r²SCAN gives Ba1 Fe2 O6 Ti1 (R3) (-1% uniaxial strain along [0001]) a computed band gap Eg of 1.57 eV. PBE0 gives AlGaN2 (P3m1) a computed band gap Eg of 4.72 eV. WC gives C1 O4 Si1 (Cmmm) (at 20 GPa) a computed band gap Eg of 2.05 eV. PBE+D3(BJ) gives Al1 B1 N2 (P-3m1) a computed band gap Eg of 2.10 eV. LDA gives anatase-type ZrO2 (I41/amd) a computed band gap Eg of 3.70 eV. As measured, ZrO2 (phase not stated) has a band gap of 5.8 eV (gate oxide). PBE0@PBE gives lanthanum lutetium oxide (P3m1) a computed band gap Eg of 6.72 eV. When LaLuO3 (Pnma) is measured, the optical gap is 5.6 eV (at an unstated temperature, on a single crystal). r²SCAN gives Hf1 Si5 W3 (Cm) a computed band gap Eg of 0.00 eV. r²SCAN gives Hf1 N1 Zr1 (Pm) (+0.75% biaxial strain in the (001) plane) a computed band gap Eg of 0.00 eV. GGA-PBE predicts that CdAg2 (Fd-3m) has a computed band gap Eg of 0.00 eV. GGA-PBE gives CsCl-type cesium auride (Pm-3m) (-1% uniaxial strain along [110]) a computed band gap Eg of 1.07 eV. As measured, unstrained CsAu (Pm-3m) has an optical gap of 2.6 eV (optical absorption). r²SCAN gives Au1 Te2 Tl1 (I-4m2) (on the lattice of AgTlTe2) a computed band gap Eg of 0.00 eV. WC gives ZB gallium arsenide (remark: doubtful: the gap is so narrow that the bands may be crossed or inverted) a computed band gap Eg of 0.03 eV. When it is measured, the band gap is 1.35 eV (cubic).